Benchmark for Ce6Mg23Sn (Fm-3m)

Volume: calculated: r2SCAN 26.11 Å³/atom | measured: 26.09 Å³/atom (298 K, diffraction)